DFT results

Formula	Symmetry	System	Functional	Calculated smallest direct gap [eV]	experimental value
Cu2SnS3	Cc	(010) surface, 11.4 Å film	HSE	0.967	-
In3GaSe3S	Pm	isolated sheet, 1-layer slab	HSE06@PBE	2.508	-
CaCl2	Fm-3m	(111) slab, 15.3 Å slab	SCAN	5.564	bulk CaCl2 (Pnnm): band gap 10.5 eV (single crystal, XPS and quantum yield)
stishovite (SiO2)	-	(100) slab, 18.9 Å slab	revPBE	4.686	bulk SiO2 (P42/mnm): optical gap 8.75 eV (single crystal, 290 K, optical absorption threshold)
AlN	-	film with its surfaces parallel to the (001) planes, film thickness ~8 Å	HSE06@PBE	4.430	-
Sb4S3Te3	C2/m	isolated sheet, 1-layer slab	HSE06@PBE	1.295	-
SiSn	Pmma	-	HSE	0.191	-
BaGa2As2	P21/c	-	HSE06@PBE	1.879	-
Cs2PtCl3I3	R3m	(11-20) slab, 16.1 Å slab	GGA-PBEsol	1.069	-
Ga2AlAsSb2	Imm2	(010) slab, 8.5 Å slab	HSE	1.510	-
BiSb3S3Te3	Cm	sheet, 2 layers	r2SCAN+D3(BJ)	0.530	-
AlB2N3	Cc	(010) slab, 12.1 Å slab	HSE06@PBE	3.866	-
Ga2BSbAs2	P3m1	(11-20) slab, 9.7 Å slab	r2SCAN+D3(BJ)-ATM	1.074	-
SnPtS4	P2/m	-	HSE06@PBE	1.695	-
Hg2P3Cl	C2/c	(001) slab, 11.2 Å slab	HSE06@PBE	0.628	-
PbO	P4/nmm	isolated sheet, 2L	rVV10	2.144	bulk PbO (P4/nmm): smallest direct gap 2.84 eV (300 K, optical absorption)